{"formula": "CrO6OsTl", "sg": "P312, no. 149", "case": "neutral interstitial Tl, 27-atom simulation cell", "xc": "optPBE-vdW", "remark": "doubtful: the moment doesn't fit the electron count, so bands are partly filled on this k-mesh", "net spin moment of the cell [μB]": 9.851, "largest spin moment on one atom [μB]": 2.140}
{"formula": "Ag6BaP2", "sg": "P4/mmm, no. 123", "case": "neutral vacancy on the Ag sublattice (14-fold site), 36-atom simulation cell", "xc": "vdW-DF2", "remark": "doubtful", "density of states within about 0.4 eV of the Fermi level [states/eV per atom]": 0.270}
{"formula": "AlBaZn2", "sg": "R3m, no. 160", "xc": "sX-LDA", "density of states within about 0.2 eV of the Fermi level [states/eV per atom]": 0.630, "mean Fermi velocity [10⁵ m/s]": 4.752}
{"formula": "Cu10Sn3", "sg": "P63/m", "case": "Mn substituting for Cu (site 1 of 4), 1 in 20", "xc": "r2SCAN+rVV10", "substitution energy [eV]": 0.1}
{"formula": "MnSn4Te5", "sg": "I4", "case": "(110) surface, 13.8 Å film", "xc": "PBEsol", "remark": "not the ground state", "electron affinity [eV]": 3.8}
{"formula": "BaCoO6Os", "sg": "P312, no. 149", "xc": "r²SCAN", "volume [Å³/atom]": 14}
{"formula": "SrCuAs", "sg": "P63/mmc", "case": "(11-20) surface, 6.3 Å film", "xc": "r2SCAN+SOC", "ionization energy [eV]": 3.8}
{"formula": "LiO", "sg": "P-6m2, no. 187", "lab value": "LiO (P63/mmc): optical gap 3.0 eV (powder, 295 K, UV/Vis diffuse reflectance)", "xc": "TASK", "calculated smallest direct gap [eV]": 3.894}
{"formula": "ordered InP0.375As0.625", "sg": "P3m1, no. 156", "case": "neutral vacancy on the As sublattice (site 4 of 5), 48-atom supercell, referenced to the pure elements", "xc": "PBEsol", "remark": "doubtful", "formation energy [eV]": 2.2}
{"formula": "Cd3Mg2SSeTe4Zn", "sg": "Cm, no. 8", "xc": "PBEsol", "hole mass (harmonic mean over directions) [m_e]": 0.244, "energy of mixing from Mg3Cd3SeSTe4 and Zn3Cd3SeSTe4 in the Cm structure [meV/atom]": -1.890}
{"formula": "BiCuO2", "sg": "C2/m, no. 12", "case": "(010) surface, thickness t = 9.0 Å", "xc": "vdW-DF2", "ionization energy [eV]": 4.8}
{"formula": "ZrTi3N2", "sg": "Amm2", "case": "(010) surface, 6.9 Å film", "xc": "LDA", "work function [eV]": 3.6}